DFT results

Compound & Space group & System & Method & Remark & Result & experiment \\
\hline
antiperovskite Mg$_3$AsN & - & - & r2SCAN+rVV10 & - & bulk modulus 97 GPa & - \\
CeSi & Pnma, no. 62 & - & r2SCAN & the magnetic order is undecided & largest atomic moment 1.09 μB; magnetisation 0.35 T; size of the spin polarisation at Fermi level 16 %; lead of parallel spins over the best other order -2 meV per magnetic atom & saturation moment per atom = 0.875 μB (orthorhombic FeB-type, single crystal) \\
ZnSr$_2$SbP & Cmc2$_1$, no. 36 & (130) surface & r2SCAN & - & surface energy 0.7 J/m2 & - \\
RuCu2Ga7 & P4/mnc & - & r2SCAN & - & ratio of the second-greatest to the greatest of the three principal plasma energies 1; share of sunlight that a flat surface absorbs 39 %; transmittance of daylight through a film 10 nm thick 14 %; plasmonic quality −ε1/ε2 at 532 nm 0.00; reflectance at 532 nm 60 %; contrast of the reflectance between polarisations at 532 nm 2 points & - \\